| formula | space group | system | functional | remark | highest Γ-point phonon frequency [cm⁻¹] | experiment |
|---|---|---|---|---|---|---|
| ordered Sn₀.₅Ge₀.₂₅Si₀.₂₅ | P4̄m2, tetragonal | - | PBE+D3 | without LO-TO splitting | 318 | - |
| WPt | P4/mmm | - | PBEsol | without LO-TO splitting | 167 | - |
| Zr₂CN | P4/mmm, tetragonal | - | vdW-DF-cx | without LO-TO splitting | 523 | - |
| cubic ruthenium diselenide | - | - | PBEsol | without LO-TO splitting | 284 | - |
| β-lithium aluminium hydride | - | - | r²SCAN | without LO-TO splitting | 1797 | LiAlH4 (alpha, monoclinic, P21/c): highest zone-centre phonon = 1829 cm⁻¹ (powder, 300 K, Raman spectroscopy) |
| ordered W₀.₅Mo₀.₅S₁.₅Se₀.₅ | P3m1, trigonal | - | r²SCAN+D3(BJ)-ATM | without LO-TO splitting | 448 | - |
| ordered AlP₀.₂₅As₀.₅Sb₀.₂₅ | Amm2, orthorhombic | - | GFN1-xTB (tight binding) | without LO-TO splitting | 395 | - |
| δ-tantalum mononitride | - | - | PBEsol | without LO-TO splitting | 410 | - |
| fluorite cadmium(II) fluoride | - | - | r²SCAN | without LO-TO splitting | 312 | highest zone-centre phonon = 315 cm⁻¹ (300 K, Raman scattering) |
| ordered Sc₀.₇₅In₀.₂₅N | C2/m, monoclinic | - | PBE | without LO-TO splitting | 596 | - |
| gallium antimonide | P4/mmm, tetragonal | - | LDA | without LO-TO splitting | 97 | GaSb (F-43m): highest zone-centre phonon = 226 cm⁻¹ (by Raman scattering, on a bulk sample) |
| ordered In₀.₅Ga₀.₂₅Al₀.₂₅Sb | Pm, monoclinic | - | PBEsol | without LO-TO splitting | 304 | - |
| ordered Ba₀.₅Sr₀.₅TiO₃ | Cm, monoclinic | under biaxial strain of +2% in the (001) plane | PBEsol | without LO-TO splitting | 732 | - |
| TiCo₂Pd | P4mm, tetragonal | - | EAM (force field) | without LO-TO splitting | 285 | - |
| InGa₂P₃ | P3m1, trigonal | under biaxial strain of -1.2% in the (112̄0) plane | PET-OMAD-S (machine-learned potential) | without LO-TO splitting | 371 | - |
| layered hexagonal scandium mononitride | - | - | PBE | without LO-TO splitting | 496 | ScN (Fm-3m): highest zone-centre phonon = 340.7 cm⁻¹ (film, spectroscopic ellipsometry) |
| NbSi₇C₈ | P3m1, trigonal | - | SevenNet-0 (machine-learned potential) | without LO-TO splitting | 842 | - |
| ordered Cd₀.₅Zn₀.₅Te | R3m, rhombohedral | fixed HgZnTe₂ cell | PBE | without LO-TO splitting | 163 | - |
| ordered Sn₀.₂₅Si₀.₇₅ | P4̄m2, tetragonal | - | SevenNet-l3i5 (machine-learned potential) | without LO-TO splitting | 433 | - |
| Ga₂AlP₃ | P3m1, trigonal | - | r²SCAN | without LO-TO splitting | 472 | - |
| zinc blende aluminum arsenide | F4̄3m, cubic | - | PBE | without LO-TO splitting | 346 | highest zone-centre phonon = 363 cm⁻¹ (zinc blende, Raman) |
| RuNbN₂ | Pmm2, orthorhombic | - | PET-OMAD-S (machine-learned potential) | without LO-TO splitting | 588 | - |
| InGaS₃ | R3c, rhombohedral | under biaxial strain of +3% in the (0001) plane | r²SCAN | without LO-TO splitting | 335 | - |
| GaAlN2 | P3m1 | +1% biaxial strain in the (0001) plane | PBEsol | without LO-TO splitting | 692 | - |
| ordered Ta₀.₂Nb₀.₈C | P6̄m2, hexagonal | - | PET-OMAD-S (machine-learned potential) | without LO-TO splitting | 641 | - |
| HfAl | P6̄m2, hexagonal | - | MACE-MPA-0 (machine-learned potential) | without LO-TO splitting | 202 | - |
| 4H-Au | P63/mmc | - | LDA | without LO-TO splitting | 155 | - |
| EuGe2-type calcium disilicide | P3̄m1, trigonal | -2.25% biaxial strain parallel to (112̄0), zero out-of-plane strain | PBEsol | without LO-TO splitting | 464 | unstrained CaSi2 (layered Zintl phase, R-3m): highest zone-centre phonon = 415 cm⁻¹ (powder, Raman spectroscopy) |
| 1T-TaS2 | P-3m1 | at 2 GPa | PBE+D3(BJ) | without LO-TO splitting | 386 | TaS2 (2H, P63/mmc) at ambient pressure: highest zone-centre phonon = 404 cm⁻¹ (single crystal, 300 K, Raman spectroscopy) |
| wurtzite Si₀.₅Ge₀.₅ | P6₃mc, hexagonal | [112̄0] axis strained uniaxially by +1.2% | GFN1-xTB (tight binding) | without LO-TO splitting | 331 | Si0.5Ge0.5 (diamond-type random alloy, Fd-3m): highest zone-centre phonon = 490 cm⁻¹ (film, 300 K, Raman scattering) |
| Cs₂HgF₄ | I4/mmm, tetragonal | under biaxial strain of +1.5% in the (001) plane | LDA | without LO-TO splitting | 364 | - |
| ordered GaP₀.₅As₀.₅ | P3m1, trigonal | - | GFN1-xTB (tight binding) | without LO-TO splitting | 301 | - |